Within r2SCAN meta-GGA, O6SbSn2V (space group #25) (lattice fixed to that of Sn2SbNbO6) is found to have a net spin moment of 0.07 μB/atom.
Na2NiO2 (space group #139) was studied in DFT (PBEsol) (remark: not the ground state), where its net spin moment equals 0.40 μB/atom.
Fe7N2Ni (space group #123) was studied in r2SCAN meta-GGA, where its net spin moment equals 1.96 μB/atom.
Within DFT (PBE), Ga4Mn (space group #229) (under uniaxial strain of -1% in the [110] direction) is found to have a net spin moment of 0.00 μB/atom.
PtTe4Ti (space group #10) (under an applied pressure of 6 GPa) was studied in r2SCAN meta-GGA, where its net spin moment equals 0.04 μB/atom.
Within DFT (PBE), CoNiB (space group Fmmm) (at 16 GPa) is found to have a net spin moment of 0.16 μB/atom.
CrO2Rb (space group #166) (under an applied pressure of 10 GPa) was studied in DFT-LDA, where its net spin moment equals 0.72 μB/atom.
Within DFT (PBEsol), Al2GeNi9 (space group #164) is found to have a net spin moment of 0.11 μB/atom.
Within DFT (PBE), Co4MoTi (space group #216) is found to have a net spin moment of 0.18 μB/atom.
MnNbP2 (space group #164) (under an applied pressure of 3 GPa) was studied in rSCAN, where its net spin moment equals 0.58 μB/atom.
Within DFT (PBEsol), CoRuSi2 (space group #4) (strained +3.6% in shear between [010] and [100]) is found to have a net spin moment of 0.16 μB/atom.
MnO4V (space group #74) was studied in r2SCAN meta-GGA, where its net spin moment equals 0.00 μB/atom.
Within DFT (PBEsol), Co2NiSi3V3 (space group #156) (under uniaxial strain of +1.6% in the [1-100] direction) is found to have a net spin moment of 0.07 μB/atom.
IrMoO8Ru2 (space group #47) was studied in SCAN (remark: doubtful), where its net spin moment equals 0.14 μB/atom.
TiSiN (space group I41md) was studied in DFT (PBE), where its net spin moment equals 0.18 μB/atom.
Within DFT (PBEsol), nickel (Ni) (under uniaxial strain of -1.5% in the [110] direction) is found to have a net spin moment of 0.66 μB/atom. As measured, unstrained Ni (Fm-3m) has a saturation moment per atom of 0.6 μB (bulk).
CrFeO4V (space group #74) was studied in PBE+U, where its net spin moment equals 0.14 μB/atom.
hexagonal BaVSe3 (space group P63/mmc) (+2% biaxial strain in the (0001) plane) was studied in DFT (PBEsol) (remark: doubtful: the k-mesh, or the interpolation on it, may be too coarse), where its net spin moment equals 0.16 μB/atom.
CoGeMn (space group #194) was studied in DFT (PBEsol), where its net spin moment equals 0.93 μB/atom. Experiment gives it a saturation moment per atom of 0.92 μB (Ni2In type).
Within DFT (PBE), PTiV (space group #62) is found to have a net spin moment of 0.00 μB/atom.
Within HSE06 hybrid DFT, AlCr2CuTe6 (space group #146) is found to have a net spin moment of 0.52 μB/atom.
Mn2Ni6Pd3Pt (space group #25) was studied in DFT (PBE), where its net spin moment equals 1.07 μB/atom.
Fe3AlB (space group Pm-3m) was studied in MS2, where its net spin moment equals 0.46 μB/atom.
Within revPBE, Fe4NbSc (space group #187) (under an applied pressure of 7.5 GPa) is found to have a net spin moment of 0.89 μB/atom. When Sc0.5Nb0.5Fe2 (alloy, P63/mmc) at ambient pressure is measured, the saturation moment per atom is 0.1433 μB (4 K, magnetometry).
AlCoRu (space group #63) (under biaxial strain of +2% in the (001) plane) was studied in DFT (PBEsol), where its net spin moment equals 0.67 μB/atom.
BiBr2CrS2 (space group #25) (+3.6% [010] uniaxial strain, lateral dimensions fixed) was studied in rev-vdW-DF2, where its net spin moment equals 0.50 μB/atom.
ordered Li2Mg0.25Hg0.75Co (space group #111) was studied in DFT (PBE), where its net spin moment equals 0.00 μB/atom.
Within DFT-LDA, MoO6Pb2Ti (space group #225) (remark: doubtful) is found to have a net spin moment of 0.00 μB/atom.
KFeTe2 (space group C2/c) was studied in MS2, where its net spin moment equals 0.00 μB/atom.
NiPd (space group #166) was studied in DFT (PBE), where its net spin moment equals 0.50 μB/atom.
TiVO4 (space group P21/c) (-1.5% biaxial strain in the (001) plane) was studied in DFT (PBEsol), where its net spin moment equals 0.17 μB/atom.
Within PBE+U, marinite Li2MnO8S2 is found to have a net spin moment of 0.00 μB/atom.